Simulation summary

Task: estimate the hybrid DFT (HSE06) result for Cs6H4ClF (C2/m).
Answer: mean atomic volume 33.9 A^3/atom

Q: What does r2SCAN+D3(BJ) give for rock-salt ZnS (Fm-3m) (-0.8% biaxial strain in the (001) plane)?
A: The mean atomic volume is 15.8 A^3/atom.
When unstrained ZnS (4-layer polytype, P63mc) is measured, the volume is 19.81 Å³/atom (diffraction).